DFT results

r2SCAN meta-GGA run on ordered Si0.5Ge0.5 in P21/m, biaxial ε∥ = -2%, (001) plane finished: theoretical minimum direct energy gap = 0.401 eV
GW (G0W0@PBE) run on magnesium oxide (MgO), biaxial ε∥ = +2.4%, (001) plane finished: theoretical minimum direct energy gap = 6.765 eV [experimental value: unstrained MgO (Fm-3m): band gap = 7.7 eV (direct, optical)]
HSE06 hybrid DFT run on SiO2 in P6222, -0.75% uniaxial strain along [1-100] finished: theoretical minimum direct energy gap = 7.693 eV [experimental value: unstrained SiO2 (P42/mnm): optical gap = 8.75 eV (single crystal, 290 K, optical absorption threshold)]
WC run on Mg3Zn5O8 in Pm, +1% biaxial strain in the (001) plane finished: theoretical minimum direct energy gap = 1.586 eV
HSE06@PBE run on In2Ga3Al3N8 in Pm, Pm ordered phase, 43% dissimilar pairs finished: theoretical minimum direct energy gap = 2.156 eV
DFT-LDA run on BaPbS2 in R-3m, -3% uniaxial strain along [11-20] finished: theoretical minimum direct energy gap = 1.641 eV
PBE0@PBE run on W3MoS6Te2 in Pm, biaxial ε∥ = -0.75%, (001) plane finished: theoretical minimum direct energy gap = 2.498 eV
HSE06 hybrid DFT run on CdB2HfO6 in R-3 finished: theoretical minimum direct energy gap = 6.368 eV